Computed values

Compound, Space group, Case, Functional, Remark, Bulk modulus [GPa], experimental value
In₄PAs₃, I4̄2m, -, PET-OMat-S (machine-learned potential), -, 50, -
chalcopyrite lithium thioindate, I4̄2d, -, PET-OMat-S+D3(BJ) (machine-learned potential), -, 42, -
silver arsenide (Ag₃As), P6₃/mmc, -, PBE, -, 79, -
α-AuTi3, Pm-3m, -, PBEsol, -, 147, -
Al4PAs3, Pmm2, -, GFN1-xTB (tight binding), -, 68, -
TiN, Fm-3m, on the lattice of ScN, PBEsol, -, 126, "unstrained TiN (rock-salt, Fm-3m): bulk modulus = 318 GPa"
GaBPSb, R3m, -, PBE, -, 82, -
indium phosphide (InP), P6₃mc, lattice parameters set to InAs values, PBEsol, -, 38, "unstrained InP (cubic, F-43m): bulk modulus = 71 GPa"
cubic magnesium stannide, -, -, PBE, -, 41, "bulk modulus = 41.66 GPa (298 K, adiabatic)"
niobium pentoxide (Nb₂O₅), Pmmn, -, r2SCAN, -, 160, -
LiPd, R3̄m, -, PBEsol, -, 92, -
YAlN2, P3m1, -, PET-OMat-S+D3(BJ) (machine-learned potential), -, 125, -
Mg₄Sn₃SiAs₈, P3m1, -, PET-OMat-S (machine-learned potential), -, 43, -
WCo₆, I4/mmm, -, PET-OMat-S (machine-learned potential), -, 208, -
YZn, Pm3̄m, lattice parameters set to LaZn values, LDA, -, 39, unstrained YZn (Pm-3m): bulk modulus = 62 GPa
TiCuAl4, Cmme, -, PET-MAD-S 1.6 (machine-learned potential), -, 95, -
TiMo₂SnTe₈, C2/m, -, SevenNet-0 (machine-learned potential), -, 18, -
InNO₃, R3m, -, PBEsol, -, 17, -
LaIn₃, Pm3̄m, -, PET-OMAD-S (machine-learned potential), -, 58, -
NaCdSb, P4/nmm, -, PBEsol, -, 31, -
rock-salt niobium nitride, -, lattice parameters set to HfN values, PET-OMAD-S (machine-learned potential), -, 223, unstrained NbN (Fm-3m): bulk modulus = 348 GPa
Ge4SSe7, C2, -, PET-OMat-S+D3(BJ) (machine-learned potential), doubtful: it relaxed to a cell whose proportions differ from the given one's by over 8%, 22, -
Mg₂Bi, I4/mmm, -, SevenNet-l3i5 (machine-learned potential), -, 41, -
Pb3SnTi2O9, Pmm2, -, SevenNet-l3i5 (machine-learned potential), -, 61, -